Crystal  Symmetry  experiment  Theory  Mean atomic volume [A^3/atom]
Fe2RbF6  Fmmm, No. 69  Fe2RbF6 (Pnma): volume 14.78 Å³/atom (296 K, diffraction)  r2SCAN+U  14.5
ThNbSe2Br6  C2/m  -  r2SCAN+D4  29.4
Ni2BaAs4  I4/mmm, No. 139  -  r2SCAN  21.1
matlockite-type lead fluorobromide  -  volume 22.10 Å³/atom (diffraction)  PBE0  22.9